Simulation summary

SiH (P-3m1) | PET-MAD-S 1.6+D3(BJ) (machine-learned potential) | mean atomic volume 16.6 Å3/atom; vs experimental value: volume 17.15 Å³/atom (diffraction)
wurtzite LiCl | r²SCAN | orientationally averaged effective hole mass (harmonic average) 1.360 m0